Computed values

When Sr₂Ag₂Au₄Al (I4/mmm, No. 139) is calculated with r2SCAN, the volume is 22 Å³/atom.

We ran r²SCAN+rVV10 on SiSe2 (I-42d) and found that its volume is 26 Å³/atom. Measurements on SiSe2 (Ibam) find a volume of 28.25 Å³/atom (diffraction).